Simulation summary

NaLi4CuN2 (space group Imm2, no. 44) by DFT (r2SCAN) → net magnetic moment 0.00 μB per atom
BaCdBiH (space group P3m1, no. 156), element: Ba by a learned potential, harmonic, on a structure that the potential relaxed and DFT didn't → lowest optical phonon at Γ (negative if imaginary) by a learned potential 81 cm⁻¹, highest phonon at Γ without the LO shift by a learned potential 1101 cm⁻¹, lowest phonon among the waves that double the cell (negative if imaginary) by a learned potential 34 cm⁻¹, most imaginary phonon (negative, or 0 if there is none) by a learned potential 0 cm⁻¹, top of the phonon spectrum by a learned potential 1183 cm⁻¹, mean phonon frequency by a learned potential 266 cm⁻¹
PtIr2(NH3)10Cl10 (space group C2/m, no. 12) by r2SCAN+D4 → volume 10.9 Å³ per atom [observed: volume 11.07 Å³/atom (294 K, diffraction)]
MgPt(BO3)2 (space group R-3) by DFT (r2SCAN) → net magnetic moment 0.00 μB per atom
CsTaN2 (space group I-42d, no. 122) by r2SCAN+rVV10 with independent particles and HSE06's gap, at long wavelengths → long-wave birefringence by independent particles 0.008, long-wave refractive index by independent particles 2.32
Na2SiO3 (space group Cmc21, no. 36) by r2SCAN+rVV10 → density 2.68 g/cm³, energy above competing phases -52 meV/atom, cohesive energy 5.19 eV/atom [observed: density 2.614 g/cm³]
CsSnIBr2 (space group P4/mbm) by r2SCAN+rVV10 → density 4.46 g/cm³, energy above competing phases 7 meV/atom, cohesive energy 2.99 eV/atom
NaGaH4 (space group P31c, no. 159) by r2SCAN+rVV10 → field gradient Vzz at Ga 2.59 10²¹ V/m², asymmetry η of the gradient at Ga 0.00, quadrupole resonance frequency of ⁶⁹Ga 5.36 MHz, quadrupole coupling of ⁶⁹Ga 10.73 MHz
CsScTe3 (space group Cmcm, no. 63) by DFT (r2SCAN) → formation energy -1.15 eV per atom
RbGaSn2O6 (space group C2/m, no. 12) by DFT (r2SCAN) → volume 14.3 Å³ per atom
K2LaAu2Se2 (space group R-3m, no. 166) by DFT (r2SCAN) → density 5.90 g/cm³, energy above competing phases 53 meV/atom, cohesive energy 3.80 eV/atom, states at Fermi level 0.06 per eV per atom
VCuBe4 (space group R-3m, no. 166) by DFT (r2SCAN) → density 4.49 g/cm³, cohesive energy 4.13 eV/atom, states at Fermi level 0.25 per eV per atom
Zr3MoC4 (space group R-3m, no. 166) by DFT (r2SCAN) → net magnetic moment 0.00 μB per atom
Si4OCl4 (space group Amm2, no. 38) by r2SCAN+D4 → net magnetic moment 0.00 μB per atom
CaMg2P2 (space group P-3m1, no. 164) by hybrid DFT (HSE06) → volume 21.6 Å³ per atom
rock-salt SnP (space group Fm-3m) by DFT (PBEsol) → volume 20.9 Å³ per atom